DFT results

crystal  space group  system  functional  remark  formation energy from the elements [eV/atom]  measured
GaAl6P7  R3m, #160  -  PBE  -  -0.6  -
GeTaCSn  P3m1, #156  -  rev-vdW-DF2  -  0.3  -
ScInGaN3  Cm  -  r²SCAN  doubtful: it includes the strain energy of another functional's geometry  -0.8  -
Sr2TiZrO6  I4/m  -  SevenNet-0+D3(BJ) (machine-learned potential)  -  -3.3  -
SnNF  F-43m, #216  -  r²SCAN  -  -0.9  -
2H-WSSe  -  -  LDA  -  -0.8  -
CdI2-type zirconium diselenide  -  -  SCAN  doubtful: it includes the strain energy of another functional's geometry  -1.5  -
CoCu  P-6m2, #187  -  LDA  doubtful: it includes the strain energy of another functional's geometry  0.2  -
KBaH3  Pm-3m  -  SevenNet-0 (machine-learned potential)  -  -0.2  -
ordered Ga0.25Al0.75As  Pmm2, #25  -  LDA  doubtful: it includes the strain energy of another functional's geometry  -0.2  -
ordered Hf0.75Zr0.25S2  P-42m, #111  -  PBEsol  -  -1.4  -
cobalt(II) telluride (CoTe)  Cmcm, #63  -  MACE-MPA-0 (machine-learned potential)  -  -0.1  CoTe (NiAs type, P63/mmc): formation enthalpy -37.6 kJ/mol (298 K)
CrGeO4  Cmmm  -  PBE  -  -1.7  -
ordered Cd0.75Zn0.25O  P1, #1  -  r²SCAN  doubtful: it includes the strain energy of another functional's geometry  -1.3  -
ordered Ga2.5Al0.5N2As  P3m1, #156  -  PBEsol  -  -0.3  -
Rb2Cu3S4  Fmmm, #69  -  AM05  doubtful: it includes the strain energy of another functional's geometry  -0.4  -
WMn  Cmm2, #35  -  PBEsol  -  0.1  -
potassium niobate (KNbO3)  Pm-3m, #221  -  SevenNet-0 (machine-learned potential)  -  -2.5  KNbO3 (orthorhombic perovskite, Amm2): formation enthalpy -1336 kJ/mol (powder, 298 K, oxide melt solution calorimetry with thermochemical cycle)
Nb2Cd3P4  P-43m, #215  -  PBEsol  -  0.0  -
Ir2PtNiSi4  Pm, #6  -  WC  doubtful: it includes the strain energy of another functional's geometry  -0.7  -
Sc6AlN7  R-3m  -  PBEsol  -  -2.0  -
TiPdSi4  Amm2  -  PBEsol  -  -0.3  -
SiGe3  Cmcm  -  PBE  -  0.0  -
Mo3Co3SnGeSi2  Pm, #6  -  LDA  doubtful: it includes the strain energy of another functional's geometry  -0.1  -
Ag2CdVF8  I-4, #82  -  PBE+U  -  -2.2  -
10H-zinc sulfide  -  starting from P63mc structure 1  PBE  -  -0.8  ZnS (F-43m): formation enthalpy -206 kJ/mol (298 K, thermochemical tables)
Mn3IrAl3Sn  P-6m2, #187  -  PBE  -  -0.1  -
Pb6OSe5  C2/m  -  r²SCAN  doubtful: it includes the strain energy of another functional's geometry  -0.7  -
dolomite-type Mg0.5Cd0.5CO3  R-3, #148  -  PBE  -  -1.7  -
LiLaVAs2  Pmmm, #47  FM ordering  PBEsol  -  -0.7  -
InGa2PBi2  I-4m2, #119  -  SCAN  doubtful: it includes the strain energy of another functional's geometry  0.0  -
W5GeSi9  Fmm2  -  PET-OMat-S (machine-learned potential)  -  -0.3  -